Calculated properties

[GGA-PBEsol] Ca2PtGaO6 in No. 148, external pressure of 16 GPa: volume per atom = 10.4 Å^3/atom
[GGA-PBEsol] L11 PtCu, (11-20) biaxial strain, ε = +3%: volume per atom = 13.9 Å^3/atom
[TM] ordered Mg0.2Cd0.8S0.4Se0.6 in No. 44: average electron effective mass = 0.13 mₑ
[r²SCAN+rVV10] Ti6O in No. 162, +2.4% uniaxial deformation along [0001]: volume per atom = 15.3 Å^3/atom [experiment: unstrained Ti6O (P-31m): volume 15.43 Å³/atom (diffraction)]
[GGA-PBEsol] TeO3 in No. 167, -4.5% equibiaxial strain in (11-20), other strain components zero: static dielectric constant ε_0 = 13.9
[MS-B86bl] CaN2 in No. 139: calculated band-gap energy = 0.00 eV
[r²SCAN] Cs3Au2Br in No. 123 (remark: doubtful): average electron effective mass = 0.42 mₑ
[MACE-MPA-0 (machine-learned potential)] ordered Sc2Hf0.5Ti0.5In3 in No. 139: ΔE_f = -0.33 eV per atom